DFT results

SrC2 (space group C2/m)
functional: DD-PBE0
computed minimum direct band gap: 4.980 eV

CsSrBiBr6 (space group P-31c, #163), lattice parameters set to CsCaBiBr6 values
functional: PBEsol
computed minimum direct band gap: 3.730 eV

InGaAl2N4 (space group P3m1, #156)
functional: HSE06
computed minimum direct band gap: 2.349 eV

B2PSb (space group Pmc21)
functional: HSE06
computed minimum direct band gap: 1.147 eV

C6H8N2O2 (space group P21/c, #14), -1% (010) biaxial strain
functional: r²SCAN0
computed minimum direct band gap: 4.177 eV

Pb4ZnS4Se (space group R3m, #160)
functional: HSE06
computed minimum direct band gap: 1.280 eV

BaAs2Cl8 (space group C2/m, #12)
functional: HSE06+D3
computed minimum direct band gap: 3.998 eV

Ag3AuCd2O8 (space group P-1, #2), -1.2% (010) biaxial strain
functional: HSE06
computed minimum direct band gap: 2.118 eV

Mg4Sn2S3Te3 (space group P3m1, #156)
functional: HSE06
computed minimum direct band gap: 1.183 eV

Rb2K2AuBr2Cl (space group P2/m, #10), +2.4% (001) biaxial strain
functional: HSE06
computed minimum direct band gap: 3.772 eV
energy relative to the unstrained structure: 2.151 meV atom⁻¹
average in-plane normal stress (+ tensile, − compressive): 0.418 GPa

carbon diselenide (space group P42/mnm, #136), at 1.5 GPa
functional: rev-vdW-DF2
computed minimum direct band gap: 1.693 eV

Ga4TeS3 (space group Pm, #6), +3.38% [100]/[010] shear strain
functional: HSE06+D3
computed minimum direct band gap: 2.002 eV
harmonic mean of the directional hole effective masses: 0.476 mₑ
energy relative to the unstrained structure: 3.153 meV atom⁻¹
shear stress τ: 1.218 GPa

Mg2Cd3S4Se (space group I-4m2, #119)
functional: r2SCAN
computed minimum direct band gap: 2.156 eV

Cd3STe2 (space group P1)
functional: WC
remark: doubtful: the gap is so narrow that the bands may be crossed or inverted
computed minimum direct band gap: 0.197 eV

orthorhombic perovskite bismuth indate (space group Pna21, #33)
functional: mBJ
computed minimum direct band gap: 4.098 eV

MgSc2Te4 (space group Ama2)
functional: r2SCAN
computed minimum direct band gap: 1.759 eV

Ga5AsSb4 (space group I-4)
functional: HSE06
computed minimum direct band gap: 0.862 eV
lab value: GaAs0.2Sb0.8 (alloy, F-43m): band gap = 0.68 eV (polycrystal, 300 K, optical)

AuCuO (space group P21/m, #11)
functional: HSE06
computed minimum direct band gap: 1.370 eV

C5H12O4 (space group I-4), at 4 GPa
functional: DSH
computed minimum direct band gap: 9.467 eV

Ge3Bi2Te6 (space group R-3m, #166)
functional: HSE06
computed minimum direct band gap: 0.968 eV
lab value: band gap = 0.24 eV (0 K)

TeAs2 (space group P-3m1, #164), uniaxial strain ∥ [1-100]: +1.5%, transverse dimensions constant
functional: r²SCAN0
remark: doubtful
computed minimum direct band gap: 0.694 eV

In4P3Bi (space group I-42m, #121)
functional: HSE06
computed minimum direct band gap: 0.481 eV

MgZn2O3 (space group P3m1)
functional: HISS
computed minimum direct band gap: 3.863 eV
lab value: MgZn2O3 (alloy, P63mc): band gap = 3.99 eV (film, optical transmission)

barium orthosilicate (space group P21/m, #11), -3.6% equibiaxial strain in (100), other strain components zero
functional: r²SCAN50
computed minimum direct band gap: 9.657 eV